Simulation summary

crystal & space group & system & method & result & expt. \\
\hline
monoclinic Ti3CoSi4 & Pm, no. 6 & - & PET-OMat-S (machine-learned potential) & arithmetic mean of the Voigt and Reuss shear moduli 70.88 GPa; polycrystalline Young's modulus (Hill) 183.5 GPa; polycrystalline Poisson's ratio ν (Hill average) 0.295; polycrystalline longitudinal sound velocity 7.239 km/s; transverse wave speed c_T in a polycrystalline solid 3.906 km/s; θ_D^el 537.7 K & - \\
Fe2CoZn & P4/mmm & on the lattice of Fe2CoAl & PET-OMat-S (machine-learned potential) & arithmetic mean of the Voigt and Reuss shear moduli 52.31 GPa; polycrystalline Young's modulus (Hill) 139.9 GPa; elastic stiffness constant C11 163.3 GPa; elastic stiffness constant C12 148.4 GPa; elastic stiffness constant C13 109.3 GPa; elastic stiffness constant C33 229.7 GPa & - \\
cubic KSrWNbO6 & F-43m, no. 216 & - & PET-OMat-S (machine-learned potential) & arithmetic mean of the Voigt and Reuss shear moduli 58.51 GPa; polycrystalline Young's modulus (Hill) 157.3 GPa; elastic stiffness constant C11 234.7 GPa; elastic stiffness constant C12 134.8 GPa; elastic stiffness constant C44 65.04 GPa; polycrystalline Poisson's ratio ν (Hill average) 0.344 & - \\
wurtzite AlN & P6_3mc, no. 186 & - & DFT (PBEsol) & arithmetic mean of the Voigt and Reuss shear moduli 119.8 GPa; polycrystalline Young's modulus (Hill) 300.1 GPa; elastic stiffness constant C11 381.4 GPa; elastic stiffness constant C12 137.7 GPa; elastic stiffness constant C13 107.4 GPa & shear modulus = 131 GPa (ceramic, average over several tests, plate impact tests), Young's modulus = 345 GPa (bulk value), C11 = 410.5 GPa (single crystal, 300 K), C12 = 149 GPa (wurtzite, 298 K), C13 = 99 GPa (wurtzite, 298 K) \\
trigonal ZnSnN2 & P3m1, no. 156 & - & DFT (PBEsol) & arithmetic mean of the Voigt and Reuss shear moduli 60.15 GPa; polycrystalline Young's modulus (Hill) 158.0 GPa; elastic stiffness constant C11 238.4 GPa; elastic stiffness constant C12 113.0 GPa; elastic stiffness constant C13 81.72 GPa; elastic stiffness constant C33 240.9 GPa & - \\
InAl2P3 & P3m1 & - & GFN1-xTB (tight binding) & arithmetic mean of the Voigt and Reuss shear moduli 31.19 GPa; polycrystalline Young's modulus (Hill) 81.39 GPa; elastic stiffness constant C11 114.8 GPa; elastic stiffness constant C12 48.01 GPa; elastic stiffness constant C13 42.66 GPa; elastic stiffness constant C33 129.1 GPa & - \\
tetragonal Mg3ZnO4 & P4/mmm, no. 123 & - & DFT (PBEsol) & arithmetic mean of the Voigt and Reuss shear moduli 109.3 GPa; polycrystalline Young's modulus (Hill) 268.4 GPa; energy per atom referenced to the R-3m structure -2.51 meV per atom & - \\
Hg3SSeTe & P3m1 & - & DFT (r2SCAN) & arithmetic mean of the Voigt and Reuss shear moduli 12.58 GPa; polycrystalline Young's modulus (Hill) 34.68 GPa; elastic stiffness constant C11 69.15 GPa; elastic stiffness constant C12 38.26 GPa; elastic stiffness constant C13 33.97 GPa; elastic stiffness constant C33 76.71 GPa & - \\
monoclinic Mg4ZrSiO8 & C2/m, no. 12 & - & rigid-ion Morse (force field) & arithmetic mean of the Voigt and Reuss shear moduli 62.50 GPa; polycrystalline Young's modulus (Hill) 163.9 GPa; polycrystalline Poisson's ratio ν (Hill average) 0.311; polycrystalline longitudinal sound velocity 7.873 km/s; transverse wave speed c_T in a polycrystalline solid 4.123 km/s; θ_D^el 615.3 K & - \\
TaW & Pm-3m & - & PET-MAD-S 1.6 (machine-learned potential) & arithmetic mean of the Voigt and Reuss shear moduli 57.65 GPa; polycrystalline Young's modulus (Hill) 156.8 GPa; energy per atom referenced to the Imma structure 2.33 meV per atom; polycrystalline Poisson's ratio ν (Hill average) 0.360; polycrystalline longitudinal sound velocity 3.828 km/s; transverse wave speed c_T in a polycrystalline solid 1.791 km/s & - \\
fcc Co & - & - & MEAM (force field) & arithmetic mean of the Voigt and Reuss shear moduli 88.48 GPa; polycrystalline Young's modulus (Hill) 230.6 GPa; elastic stiffness constant C11 279.9 GPa; elastic stiffness constant C12 152.3 GPa; elastic stiffness constant C44 110.2 GPa & Young's modulus = 199.7 GPa (β (fcc), 298 K), C11 = 225 GPa (298 K), C12 = 160 GPa (298 K), C44 = 92 GPa (298 K); Co (P63/mmc): shear modulus = 80 GPa (298 K) \\
1T-ZrSe2 & - & - & rev-vdW-DF2 & arithmetic mean of the Voigt and Reuss shear moduli 24.09 GPa; polycrystalline Young's modulus (Hill) 58.18 GPa; elastic stiffness constant C11 109.0 GPa; elastic stiffness constant C12 22.18 GPa; elastic stiffness constant C13 8.49 GPa & - \\
tetragonal Ca2Sb & I4/mmm, no. 139 & keeping the Ca2Bi lattice & PET-MAD-S 1.6 (machine-learned potential) & arithmetic mean of the Voigt and Reuss shear moduli 25.63 GPa; polycrystalline Young's modulus (Hill) 60.95 GPa; elastic stiffness constant C11 61.23 GPa; elastic stiffness constant C12 13.96 GPa; elastic stiffness constant C13 15.41 GPa; elastic stiffness constant C33 85.42 GPa & - \\
trigonal SiH & P-3m1, no. 164 & - & DFT (LDA) & arithmetic mean of the Voigt and Reuss shear moduli 23.05 GPa; polycrystalline Young's modulus (Hill) 54.70 GPa; elastic stiffness constant C11 125.3 GPa; elastic stiffness constant C12 35.64 GPa; elastic stiffness constant C13 9.70 GPa & - \\
monoclinic In4Ga2P5As & Pm, no. 6 & - & PET-OMAD-S (machine-learned potential) & arithmetic mean of the Voigt and Reuss shear moduli 32.21 GPa; polycrystalline Young's modulus (Hill) 83.15 GPa & - \\
orthorhombic Mg3Zn5Te8 & Pmm2, no. 25 & Pmm2-ordered, unlike-pair fraction 54% & PET-MAD-S 1.6 (machine-learned potential) & arithmetic mean of the Voigt and Reuss shear moduli 18.23 GPa; polycrystalline Young's modulus (Hill) 47.73 GPa; polycrystalline Poisson's ratio ν (Hill average) 0.309; polycrystalline longitudinal sound velocity 3.688 km/s; transverse wave speed c_T in a polycrystalline solid 1.937 km/s; θ_D^el 206.8 K & - \\
rhombohedral Ti2Si3C5 & R3m, no. 160 & - & PET-OMat-S (machine-learned potential) & arithmetic mean of the Voigt and Reuss shear moduli 86.02 GPa; polycrystalline Young's modulus (Hill) 222.6 GPa; elastic stiffness constant C11 335.9 GPa; elastic stiffness constant C12 90.83 GPa; elastic stiffness constant C13 104.5 GPa; elastic stiffness constant C33 349.4 GPa & - \\
orthorhombic AlB3N2P2 & Imm2, no. 44 & - & PET-OMat-S+D3(BJ) (machine-learned potential) & arithmetic mean of the Voigt and Reuss shear moduli 31.07 GPa; polycrystalline Young's modulus (Hill) 78.78 GPa; polycrystalline Poisson's ratio ν (Hill average) 0.268 & - \\
monoclinic W3Ag & P2/m, no. 10 & - & PET-OMAD-S (machine-learned potential) & arithmetic mean of the Voigt and Reuss shear moduli 77.69 GPa; polycrystalline Young's modulus (Hill) 211.5 GPa; polycrystalline Poisson's ratio ν (Hill average) 0.361; polycrystalline longitudinal sound velocity 4.549 km/s; transverse wave speed c_T in a polycrystalline solid 2.121 km/s; θ_D^el 283.1 K & - \\
orthorhombic MgZnSn4O10 & Amm2, no. 38 & - & rigid-ion Morse (force field) & arithmetic mean of the Voigt and Reuss shear moduli 70.71 GPa; polycrystalline Young's modulus (Hill) 183.0 GPa; polycrystalline Poisson's ratio ν (Hill average) 0.294; polycrystalline longitudinal sound velocity 6.454 km/s; transverse wave speed c_T in a polycrystalline solid 3.487 km/s; θ_D^el 493.7 K & - \\
rhombohedral CSi11 & R3, no. 146 & - & PET-OMat-S (machine-learned potential) & arithmetic mean of the Voigt and Reuss shear moduli 63.13 GPa; polycrystalline Young's modulus (Hill) 154.8 GPa; elastic stiffness constant C11 183.5 GPa; elastic stiffness constant C12 55.25 GPa; elastic stiffness constant C13 39.66 GPa; elastic stiffness constant C33 211.8 GPa & - \\
trigonal InGa4AlN6 & P3m1, no. 156 & - & MACE-MPA-0 (machine-learned potential) & arithmetic mean of the Voigt and Reuss shear moduli 89.86 GPa; polycrystalline Young's modulus (Hill) 225.5 GPa; elastic stiffness constant C11 290.8 GPa; elastic stiffness constant C12 100.4 GPa; elastic stiffness constant C13 67.16 GPa; elastic stiffness constant C33 328.6 GPa & - \\
ScAlN2 & P4/mmm & - & DFT (PBE) & arithmetic mean of the Voigt and Reuss shear moduli 168.4 GPa; polycrystalline Young's modulus (Hill) 400.1 GPa; elastic stiffness constant C11 465.4 GPa; elastic stiffness constant C12 49.86 GPa; elastic stiffness constant C13 130.0 GPa & - \\
hexagonal InGa2P3 & P6_3mc, no. 186 & - & PET-OMat-S (machine-learned potential) & arithmetic mean of the Voigt and Reuss shear moduli 39.55 GPa; polycrystalline Young's modulus (Hill) 99.19 GPa; elastic stiffness constant C11 120.2 GPa; elastic stiffness constant C12 43.74 GPa; elastic stiffness constant C13 31.70 GPa; elastic stiffness constant C33 151.0 GPa & - \\